Al$_{2}$TeSe [Ima2]; vdW-DF-cx; calculated bandgap 0.00 eV
orthorhombic WMoIr2Co4 [Amm2, No. 38], (001) plane strained biaxially by -1%; DFT-PBEsol; calculated bandgap 0.00 eV
Chevrel-phase Mo$_{3}$S$_{4}$; DFT-HSE06; calculated bandgap 0.00 eV; vs measured: band gap = 0 eV (Mo6PbS8 type, a metal, no gap)
Sn$_{2}$Pb$_{3}$Si$_{3}$ [Amm2], +1.5% biaxial strain in the (001) plane; DFT-HSE06; calculated bandgap 0.00 eV
Pb$_{3}$ZnSe$_{2}$Te$_{2}$ [Pmm2]; DFT-HSE06; calculated bandgap 0.90 eV
AuCuSnTe$_{3}$ [P2$_{1}$/m]; DFT-HSE06; calculated bandgap 0.00 eV
silver gold telluride (Ag3AuTe2) [I4132]; M08-SO; calculated bandgap 2.57 eV; vs measured: band gap = 0.58 eV (cubic petzite, powder, 300 K, UV-Vis-NIR diffuse reflectance)
MgZnBi$_{4}$Se$_{8}$ [R3m]; DFT-HSE06; calculated bandgap 0.91 eV
TaNb7 [Immm], on the lattice of TaMo7; HISS; calculated bandgap 0.00 eV
caesium hexafluoroaluminate (Cs$_{3}$AlF$_{6}$) [I4/m]; GW (G0W0 from HSE06); calculated bandgap 10.40 eV
Nb6MnAl [Pm-3]; DFT-r2SCAN; calculated bandgap 0.00 eV
HfZr$_{2}$S$_{3}$Se$_{3}$ [R3]; HSE06+D3(BJ); calculated bandgap 1.35 eV
FeCr$_{2}$SnO$_{6}$ [R3]; DFT-r2SCAN; calculated bandgap 0.00 eV
SrLaVO$_{4}$ [I4mm]; DFT-HSE06 (remark: doubtful); calculated bandgap 0.87 eV
BaSrGa$_{2}$F$_{10}$ [Imm2]; PBEsol+D3; calculated bandgap 4.82 eV
In3Ga3P2As4 [P3m1], +1.6% biaxial strain in the (11-20) plane; PBEsol+D3(BJ); calculated bandgap 0.00 eV
TaSi$_{7}$C$_{8}$ [P3m1]; DFT-HSE06; calculated bandgap 0.00 eV
C$_{7}$H$_{6}$FN$_{3}$O$_{4}$S$_{2}$ [P1], +1.2% biaxial strain in the (001) plane; HSE06+D3; calculated bandgap 4.67 eV
Ni$_{3}$AgCuGa$_{3}$ [Pmm2], at 12 GPa; DFT-PBEsol; calculated bandgap 0.00 eV
C8H2Cl4O4 [C2/m], at 6 GPa; HSE06+D3; calculated bandgap 4.20 eV
Cu$_{6}$InO$_{8}$ [Fm$\bar{3}$m]; vdW-DF3-opt1; calculated bandgap 0.00 eV
argyrodite Li$_{6}$PO$_{5}$Cl; DFT-HSE06; calculated bandgap 7.32 eV
BiAs$_{3}$Se$_{6}$ [P2$_{1}$/m], +0.75% biaxial strain in the (001) plane; evGW0@r²SCAN (remark: doubtful: the step to a band edge, which was taken from another method's bands, may not hold here); calculated bandgap 0.97 eV
LaY3Ag4O4 [I4mm]; DFT-HSE06; calculated bandgap 0.00 eV
Ga$_{2}$Si$_{2}$O$_{7}$ [C2/m], -3.6% uniaxial strain along [001], other dimensions held; DFT-HSE06; calculated bandgap 5.92 eV
Ba4Sb2S [I4/mmm]; MN12-SX; calculated bandgap 1.12 eV
TiAuGa [P$\bar{6}$m2]; AM05; calculated bandgap 0.00 eV
BeCu2SnS4 [I-42m]; DFT (LDA) (remark: doubtful: the gap is so narrow that the bands may be crossed or inverted); calculated bandgap 0.04 eV
BaCaTaNbO$_{6}$ [F$\bar{4}$3m], +3% uniaxial strain along [001]; DFT-HSE06; calculated bandgap 0.00 eV
Co$_{4}$PtNi [Pmm2]; optB88-vdW; calculated bandgap 0.00 eV
Ta3Hf2W3 [Immm], on the lattice of Ta3Nb2W3; HISS; calculated bandgap 0.00 eV
MgCrF5 [C2/c], spins up-up-down-down; WC; calculated bandgap 1.64 eV